Benchmark for NbSeI (F-43m)

### Volume
| source | value | notes |
|---|---|---|
| optB86b-vdW | 26.22 Å³/atom | calculated |
| rev-vdW-DF2 | 26.25 Å³/atom | calculated |
| DFT (PBEsol) | 25.36 Å³/atom | calculated |
| r2SCAN meta-GGA | 26.94 Å³/atom | calculated |
| PET-MAD-S 1.6 (machine-learned potential) | 27.25 Å³/atom | calculated |
| lab | 25.95 Å³/atom | diffraction |

### Lattice constant a
| source | value | notes |
|---|---|---|
| r2SCAN meta-GGA | 10.89 Å | calculated |
| lab | 10.782 Å | diffraction |
| lab | 10.76 Å | diffraction |